compound & symmetry & case & functional & remark & result & lab value \\
\hline
tetragonal TaLaO$_{4}$ & I$\bar{4}$m2, tetragonal & - & optB88-vdW & - & calculated bandgap energy 2.18 eV & - \\
orthorhombic SnSiO$_{4}$ & Cmmm, orthorhombic & - & GW (G0W0@PBE) & - & calculated direct band gap 3.688 eV & - \\
beta-GeBr$_{4}$ & - & under an applied pressure of 2 GPa & revTPSS & doubtful & m$_{e}$* 0.75 m₀ & - \\
trigonal CdY$_{2}$Se$_{4}$ & P3m1, trigonal & under an applied pressure of 1 GPa & PBE & - & volume per atom 33.3 Å3/atom & - \\
cubic Y$_{2}$O$_{3}$ & Ia$\bar{3}$, cubic & - & PBEsol & - & lattice parameter a 10.54 Å; theoretical density 5.117 g/cm^3; average nearest-neighbor distance ⟨d$_{NN}$⟩ 2.241 Å; min. Y–1NN distance 2.238 Å; maximum distance from Y to its first-shell neighbors 2.318 Å & a = 10.604 Å (bixbyite), density 5.01 g/cm³ (298 K) \\
Ga4N3Sb & P3m1 & at 2 GPa & r2SCAN+rVV10 & - & lattice parameter a 3.149 Å; c 13.80 Å; theoretical density 6.201 g/cm^3; average nearest-neighbor distance ⟨d$_{NN}$⟩ 2.034 Å; min. Ga–1NN distance 1.929 Å; maximum distance from Ga to its first-shell neighbors 1.984 Å & - \\
monoclinic ZrO2 & P21/c & +1.6% biaxial strain in the (100) plane, other dimensions held & PBE & doubtful & harmonic mean of the directional hole effective masses 3.140 m₀ & - \\
tetragonal MoWS$_{6}$ & P4/mmm, tetragonal & - & PET-MAD-S 1.6 (machine-learned potential) & - & ΔH$_{f}$ -0.14 eV per atom & - \\
hexagonal Pt$_{6}$GeSi$_{2}$ & P$\bar{6}$, hexagonal & (0001) plane strained biaxially by -1.5% & r²SCAN & - & DOS within ~0.2 eV of E$_{F}$ 0.196 states/eV per atom; elastic strain energy 4.719 meV/atom; average in-plane normal stress (+ tensile, − compressive) -3.620 GPa & - \\
hexagonal TaZr$_{2}$C & P6$_{3}$/mmc, hexagonal & - & PET-OMat-S (machine-learned potential) & - & polycrystalline shear modulus in the Voigt-Reuss-Hill approximation 54.33 GPa; aggregate Young's modulus Y (VRH) 145.2 GPa; C$_{11}$ 248.3 GPa; C$_{12}$ 130.7 GPa; C$_{13}$ 80.60 GPa; C$_{33}$ 254.8 GPa & - \\
InAlN2 & Pmc21 & +2.4% biaxial strain in the (001) plane, other dimensions held & HSE06@PBE & - & calculated direct band gap 2.114 eV & Al0.5In0.5N (alloy, wurtzite, P63mc): optical gap 2.56 eV (film, sputtered on sapphire, degenerate n-type 10^20-10^21 cm-3, Burstein-Moss shifted) \\
3R-MoSSe & - & uniaxial strain ∥ [11$\bar{2}$0]: -2% & GFN1-xTB (tight binding) & - & volume per atom 18.4 Å3/atom & - \\
TaNb5N6 & Pmm2 & -2% uniaxial strain along [100] & PBE & - & calculated bandgap energy 0.00 eV & - \\
orthorhombic SnZrO$_{4}$ & Cmmm, orthorhombic & - & PBEsol & - & harmonic mean of the directional hole effective masses 1.686 m₀ & - \\
trigonal SnTiS$_{3}$Se & P3m1, trigonal & - & PBE+D3(BJ) & - & volume per atom 21.1 Å3/atom & - \\
trigonal AgKBr$_{2}$ & P$\bar{3}$m1, trigonal & - & PBE & - & m$_{e}$* 0.31 m₀ & - \\